DFT results

MACE-MPA-0 (machine-learned potential) run on LaCu₂Ga₂ in P4/nmm (remark: without LO-TO splitting) finished: highest optical phonon frequency at Γ = 183 cm-1
DFT-LDA run on PuIn2 in Fd-3m finished: mean atomic volume = 23.6 Å^3/atom
PET-OMat-S (machine-learned potential) run on HfIr₅Cd₄ in P4/mmm finished: single-crystal elastic constant C44 = 92.75 GPa, ν_VRH = 0.376
PET-OMat-S (machine-learned potential) run on Au₅AsS₄ in P1̄ (remark: doubtful: it relaxed to a cell whose proportions differ from the given one's by over 8%) finished: bulk modulus K = 39 GPa
r2SCAN meta-GGA run on Cs₂KZrOF₅ in I4mm finished: mean atomic volume = 20.1 Å^3/atom
r²SCAN+D3(BJ) run on ordered WS₀.₇₅Se₁.₂₅ in Pm, under biaxial strain of -0.8% in the (001) plane finished: calculated Eg (direct) = 1.400 eV
DFT-LDA run on BaSr₂MgTe₄ in P2/m, ordered, space group P2/m, 46% unlike pairs finished: calculated band-gap energy = 1.20 eV
DFT (PBEsol) run on calcium-ferrite-type CaGa₂O₄ finished: heat of formation = -2.33 eV/atom
PET-MAD-S 1.6 (machine-learned potential) run on ordered Cd₀.₂₅Zn₀.₇₅S₀.₇₅Se₀.₂₅ in Amm2 finished: bulk modulus K = 66 GPa
r2SCAN meta-GGA run on CsAuHgTe2 in Cmme finished: D_calc = 6.862 g/cm³, mean distance to the closest neighbouring atom = 2.935 Å, lattice constant a = 7.201 Å, b = 14.71 Å, lattice parameter c = 7.182 Å, average Te-site bond length (first coordination sphere) = 2.579 Å
DFT (PBEsol) run on BeSn₂ZnTe₄ in C2/m, under biaxial strain of -1% in the (001) plane finished: mean atomic volume = 25.2 Å^3/atom
HSE06 hybrid DFT run on NbTiMoSe6 in P3m1 finished: density of electronic states g(E) within roughly 0.2 eV on either side of the Fermi level = 0.154 states/eV per atom, spin polarization near EF = -29.28 %
DFT (PBEsol) run on IrCoRhAl₄ in Amm2, under biaxial strain of +2% in the (001) plane finished: mean atomic volume = 14.4 Å^3/atom
r²SCAN+D4 run on Li₄CdN₂ in C2/m, under biaxial strain of +1.2% in the (0001) plane finished: onset of the high-absorption region (α ≥ 10/μm) = 2.272 eV, reflectivity R(λ = 589 nm) = 27.82 %, 589 nm refractive index = 3.216, 193 nm refractive index = 1.415, extinction coefficient k at 193 nm = 1.100
SevenNet-l3i5 (machine-learned potential) run on Hf3ZrC2 in Pm, -1% uniaxial strain along [010] finished: energy relative to the unstrained structure = 0.982 meV per atom, stress along the uniaxial loading direction (positive for tension) = -1.837 GPa
HSE06 hybrid DFT run on Sr₂FeAsO₆ in I4/m, FM ordering finished: onset of the high-absorption region (α ≥ 10/μm) = 3.761 eV, reflectivity R(λ = 589 nm) = 15.51 %, 589 nm refractive index = 2.299, extinction coefficient k at 589 nm = 0.000, 193 nm refractive index = 1.948, extinction coefficient k at 193 nm = 0.614
MACE-MPA-0 (machine-learned potential) run on FeCo₂Sn in P4/mmm, under biaxial strain of -0.8% in the (001) plane finished: energy relative to the unstrained structure = 0.763 meV per atom, average in-plane stress (tensile positive) = -1.117 GPa
DFT (PBEsol) run on SrLaRu₂Si₂ in P4mm finished: bulk modulus K = 56 GPa
rev-vdW-DF2 run on In₅GaN₃As₃ in P3m1, at 10 gigapascals finished: density of electronic states g(E) within roughly 0.4 eV on either side of the Fermi level = 0.280 states/eV per atom
r2SCAN meta-GGA run on Mg₂Pt₉Ni in P4/mmm finished: density of electronic states g(E) within roughly 0.4 eV on either side of the Fermi level = 0.934 states/eV per atom, shear modulus (VRH average) = 87.22 GPa, Young's modulus E in the Hill approximation = 231.5 GPa, single-crystal elastic constant C11 = 303.3 GPa, single-crystal elastic constant C12 = 184.2 GPa, single-crystal elastic constant C13 = 181.9 GPa
GFN1-xTB (tight binding) run on rock salt lead telluride in Fm3̄m finished: mean atomic volume = 30.2 Å^3/atom [experimental value: volume = 29.18 Å³/atom (diffraction)]
r2SCAN meta-GGA run on Sc2Ir2Zn in Immm, on the lattice of Sc2Co2Zn finished: calculated band-gap energy = 0.00 eV
HISS+SOC run on La₃In₂Ga in P3̄m1, under biaxial strain of +1.6% in the (112̄0) plane finished: density of electronic states g(E) within roughly 0.2 eV on either side of the Fermi level = 0.348 states/eV per atom
PET-OMat-S (machine-learned potential) run on InGe₂Te₃ in Immm, under biaxial strain of -1.5% in the (001) plane finished: mean atomic volume = 28.0 Å^3/atom
DFT (PBEsol) run on HfFe₄Cu in F4̄3m finished: single-crystal elastic constant C44 = 112.3 GPa, maximum site-projected spin moment = 1.593 Bohr magnetons, ν_VRH = 0.276, polycrystalline longitudinal sound velocity = 5.530 km s⁻¹, speed of sound (shear waves, polycrystal) = 3.077 km s⁻¹, Debye temperature derived from elastic moduli = 441.4 K
MS-PBEl run on HfCu₄Zn in F4̄3m, uniaxial [110] strain of -1% finished: density of electronic states g(E) within roughly 0.2 eV on either side of the Fermi level = 0.183 states/eV per atom
HSE06 hybrid DFT run on BaPb in P1̄, lattice parameters set to BaGa values finished: density of electronic states g(E) within roughly 0.2 eV on either side of the Fermi level = 0.408 states/eV per atom
r2SCAN meta-GGA run on Ca2GeSb2 in Cmc21 finished: mean atomic volume = 29.2 Å^3/atom
DFT (PBEsol) run on PtCu6Ga in P-6m2 finished: calculated band-gap energy = 0.00 eV
optB88-vdW run on ordered Cd₀.₅Zn₀.₅Pd in Fm3̄m finished: mean atomic volume = 16.0 Å^3/atom
r2SCAN meta-GGA run on MgSc₂TiO in P4/mmm, lattice parameters set to MgSc₂ZrO values finished: mean distance to the closest neighbouring atom = 2.418 Å, average distance from the Ti site to its 2 nearest neighbors = 2.277 Å
DFT (PBEsol) run on Sr2IrCu in R3m finished: heat of formation = -0.13 eV/atom